Q: What does DFT (PBEsol) give for clinoenstatite-type MgGeO3?
A: The lattice constant a is 9.642 Å, the lattice constant b is 8.970 Å, the lattice constant c is 5.193 Å, the density is 4.363 g/cm³, the mean distance to the nearest neighbour is 1.818 Å and the β of the conventional cell is 100.7 °.
Experimentally, it has a = 9.604, b = 8.937, c = 5.16 Å (298 K, X-ray powder diffraction, on the paper's own axes). Experimentally, MgGeO3 (ilmenite, R-3) has a density of 4.97 g/cm³.

Task: estimate the DFT (PBE) result for an In-on-Ca substitution in orthorhombic CaF2 (1 in 8).
Answer: lattice constant a 6.044 Å, lattice constant b 3.668 Å, lattice constant c 7.133 Å, mean distance from the doped site to its 7 nearest neighbours 2.420 Å and change in volume per atom 1.885 %

Q: What does DFT (PBEsol) give for a Sn-on-As substitution (site 3 of 3) in Al2PAs [Cm] (16.7% Sn)?
A: The lattice constant a is 20.80 Å, the lattice constant b is 3.929 Å, the lattice constant c is 6.877 Å, the mean distance from the doped site to its 4 nearest neighbours is 2.599 Å and the change in volume per atom is 2.195 %.

Task: estimate the DFT (PBEsol) result for AlLiS2 [P3m1].
Answer: lattice constant a 3.766 Å and lattice constant c 6.417 Å

Q: What does DFT-LDA give for AuCu2 [P-3m1]?
A: The lattice constant a is 2.712 Å, the lattice constant c is 6.189 Å, the density is 13.64 g/cm³, the mean distance to the nearest neighbour is 2.513 Å and the shortest distance between two atoms is 2.435 Å.

Task: estimate the r2SCAN meta-GGA result for Sn3Si4 [Cm].
Answer: lattice constant a 7.212 Å, lattice constant b 4.164 Å and lattice constant c 24.38 Å

Task: estimate the r2SCAN meta-GGA result for m-ZrO2.
Answer: lattice constant a 5.153 Å, lattice constant b 5.233 Å, lattice constant c 5.326 Å, density 5.776 g/cm³, mean distance to the nearest neighbour 2.090 Å and β of the conventional cell 99.35 °
When ZrO2 (P21/c) is measured, a = 5.145, b = 5.208 Å (monoclinic (baddeleyite), on the paper's own axes) and the density is 5.85 g/cm³ (baddeleyite).

Q: What does DFT (PBE) give for In substituting for Ge (site 1 of 2) in CdGeAs2 [Amm2] (25% In)?
A: The lattice constant a is 8.526 Å, the lattice constant b is 8.387 Å, the lattice constant c is 12.17 Å, the mean distance from the doped site to its 4 nearest neighbours is 2.716 Å and the change in volume per atom is 1.294 %.

Task: estimate the DFT (PBE) result for a Br-on-Se substitution in SnLiTeSe [R3m] (14.3% Br).
Answer: lattice constant a 4.154 Å, lattice constant c 20.66 Å, mean distance from the doped site to its 6 nearest neighbours 2.989 Å and change in volume per atom 2.180 %

Task: estimate the r2SCAN meta-GGA result for P substituting for N (next to 3 Hf and 3 Ti) in Ti2HfCN2 [P3m1] (25% P).
Answer: lattice constant a 3.167 Å, lattice constant c 7.886 Å, mean distance from the doped site to its 6 nearest neighbours 2.567 Å and change in volume per atom 8.910 %

Q: What does DFT (PBEsol) give for a B-on-C substitution (site 2 of 5) in 15R-SiC (1 in 20)?
A: The lattice constant a is 3.086 Å, the lattice constant c is 38.06 Å, the mean distance from the doped site to its 4 nearest neighbours is 1.950 Å and the change in volume per atom is 1.091 %.

Task: estimate the DFT (PBE) result for WTaGe2Si2 [C2/m].
Answer: lattice constant a 8.860 Å, lattice constant b 3.320 Å, lattice constant c 6.633 Å, density 10.39 g/cm³, mean distance to the nearest neighbour 2.705 Å and β of the conventional cell 112.0 °

Task: estimate the r2SCAN meta-GGA result for CaSrN [P2/m].
Answer: lattice constant a 6.431 Å, lattice constant b 3.720 Å, lattice constant c 6.954 Å, density 2.909 g/cm³, mean distance to the nearest neighbour 2.478 Å and β of the conventional cell 103.4 °

Task: estimate the PBE+D3(BJ) result for a Sn-on-Sb substitution (site 2 of 4) in Sb4S5Se [P1] (1 in 12).
Answer: lattice constant a 3.901 Å, lattice constant b 6.749 Å, lattice constant c 9.361 Å, mean distance from the doped site to its 6 nearest neighbours 2.792 Å and change in volume per atom -0.492 %

Task: estimate the DFT (PBE) result for an isolated sheet of Nb2PdS6.
Answer: lattice constant a 3.277 Å, lattice constant b 18.25 Å, mean distance to the nearest neighbour 2.416 Å, height between the outermost atoms 3.667 Å and mean distance from Nb to its 7 nearest neighbours 2.514 Å

Task: estimate the DFT (PBEsol) result for Al7GaN8 [Cmmm].
Answer: lattice constant a 5.754 Å, lattice constant b 8.139 Å and lattice constant c 5.755 Å

Q: What does PBE+D3(BJ) give for a Cr-on-W substitution (next to 4 S and 2 Se) in W2S3Se [C2/m] (1 in 8) (remark: doubtful)?
A: The lattice constant a is 25.21 Å, the lattice constant b is 3.172 Å, the lattice constant c is 5.491 Å, the mean distance from the doped site to its 6 nearest neighbours is 2.370 Å and the change in volume per atom is -1.054 %.

Q: What does DFT (PBEsol) give for ZrHf2Lu [P-6m2]?
A: The lattice constant a is 3.220 Å, the lattice constant c is 10.19 Å, the density is 11.31 g/cm³, the mean distance to the nearest neighbour is 3.126 Å and the mean distance from Lu to its 12 nearest neighbours is 3.214 Å.

Task: estimate the DFT (PBE) result for a Sn-on-In substitution in InP [I-4m2] (under -0.5% of biaxial strain in the (001) plane, 1 in 16).
Answer: lattice constant a 4.192 Å, lattice constant c 6.037 Å, mean distance from the doped site to its 4 nearest neighbours 2.578 Å and change in volume per atom 0.849 %

Q: What does PBE+D3(BJ) give for W2MoS3Se3 [Cm]?
A: The lattice constant a is 16.70 Å, the lattice constant b is 3.221 Å, the lattice constant c is 6.494 Å, the density is 7.933 g/cm³, the mean distance to the nearest neighbour is 2.442 Å and the β of the conventional cell is 107.2 °.

Task: estimate the DFT (PBEsol) result for a Ga-on-Ge substitution in WGeSi [I4mm] (1 in 9).
Answer: lattice constant a 3.250 Å, lattice constant c 8.023 Å, mean distance from the doped site to its 10 nearest neighbours 2.669 Å and change in volume per atom 0.001 %

Q: What does DFT (PBEsol) give for AlGaSe3 [Cm]?
A: The lattice constant a is 16.15 Å, the lattice constant b is 3.807 Å, the lattice constant c is 7.384 Å, the density is 5.010 g/cm³, the mean distance to the nearest neighbour is 2.445 Å and the β of the conventional cell is 103.1 °.

Q: What does DFT-LDA give for GaIn2Sc2N5 [R3m]?
A: The lattice constant a is 3.171 Å and the lattice constant c is 38.07 Å.

Q: What does DFT (PBE) give for MgF2 [Imma]?
A: The lattice constant a is 3.905 Å, the lattice constant b is 6.388 Å and the lattice constant c is 8.958 Å.

Q: What does DFT (PBE) give for WTiSi4 [F222]?
A: The lattice constant a is 4.690 Å, the lattice constant b is 8.306 Å, the lattice constant c is 8.581 Å, the density is 6.836 g/cm³, the mean distance to the nearest neighbour is 2.519 Å and the mean distance from W to its 10 nearest neighbours is 2.675 Å.

Task: estimate the DFT (PBE) result for S substituting for P in Au2PbP2 [Cmcm] (1 in 12).
Answer: lattice constant a 3.299 Å, lattice constant b 11.56 Å, lattice constant c 11.38 Å, mean distance from the doped site to its 4 nearest neighbours 2.368 Å and change in volume per atom 0.194 %

Task: estimate the DFT (PBEsol) result for Hf2GeSiTe2 [P-4m2].
Answer: lattice constant a 3.692 Å and lattice constant c 9.282 Å

Task: estimate the DFT (PBEsol) result for a Te-on-Cl substitution in Mg2AsCl [P3m1] (under -1.2% of biaxial strain in the (0001) plane (on the ordered crystal's own axes), 1 in 9).
Answer: lattice constant a 3.984 Å, lattice constant c 6.674 Å, mean distance from the doped site to its nearest neighbour 2.673 Å and change in volume per atom 2.070 %

Q: What does DFT (PBEsol) give for a Li-on-Cu substitution in MnCuO2 [P-1] (1 in 8)?
A: The lattice constant a is 2.842 Å, the lattice constant b is 3.087 Å, the lattice constant c is 5.847 Å, the mean distance from the doped site to its 2 nearest neighbours is 1.822 Å and the change in volume per atom is 0.121 %.

Q: What does r2SCAN meta-GGA give for an As-on-Te substitution (site 1 of 2) in CsTe2O6 [R-3m] (1 in 8)?
A: The lattice constant a is 7.245 Å, the lattice constant c is 17.92 Å, the mean distance from the doped site to its 6 nearest neighbours is 1.879 Å and the change in volume per atom is -3.627 %.

Q: What does DFT-LDA give for Zn substituting for Ni in Ni [Fm-3m] (3.7% Zn)?
A: The lattice constant a is 3.434 Å, the mean distance from the doped site to its 12 nearest neighbours is 2.441 Å and the change in volume per atom is 0.750 %.

Q: What does DFT (PBEsol) give for Sb substituting for Se in trigonal Se [P3221] (under +1.6% of biaxial strain in the (0001) plane, 1 in 27)?
A: The lattice constant a is 4.123 Å, the lattice constant c is 5.092 Å, the mean distance from the doped site to its 2 nearest neighbours is 2.671 Å and the change in volume per atom is 0.421 %.